Simulation summary

With PET-OMat-S (machine-learned potential), we obtain for ordered Sc0.25In0.25Ga0.5N (Pm) a volume of 13 Å³ per atom.
Calculations on zinc-blende BeSe (F-43m) with GFN1-xTB (tight binding) yield a volume of 17 Å³ per atom.
With PET-OMat-S (machine-learned potential), we obtain for ScAuGa (P6_3mc) a volume of 19 Å³ per atom.
Calculations on geikielite (MgTiO3) (R-3) with DFT-PBEsol yield a volume of 10 Å³ per atom. In the lab, MgTiO3 (R-3) shows a volume of 10.25 Å³/atom (diffraction).
Calculations on BaAu2PbO4 (C2/m) with DFT-PBE yield a volume of 20 Å³ per atom.
Calculations on La2ScAlO6 (R-3) with MACE-MPA-0 (machine-learned potential) yield a volume of 12 Å³ per atom.
With DFT-PBE, we obtain for Mn2NiZn (P4/mmm) a volume of 13 Å³ per atom.
With GFN1-xTB (tight binding), we obtain for ordered Sn0.25Si0.25Ge0.5 (P-4m2) a volume of 25 Å³ per atom.
With DFT (LDA), we obtain for Nb2MoReS8 (Pmm2) a volume of 17 Å³ per atom.
Calculations on MoW2GeSi5 (Cm) with DFT-PBE yield a volume of 14 Å³ per atom.
With DFT-PBEsol, we obtain for ordered Sn0.5Si0.4Ge0.1 (R3m) a volume of 27 Å³ per atom.
Calculations on Ca4Al6O13 (I-43m) with rigid-ion Morse (force field) yield a volume of 15 Å³ per atom. In the lab, it shows a volume of 15.12 Å³/atom (diffraction).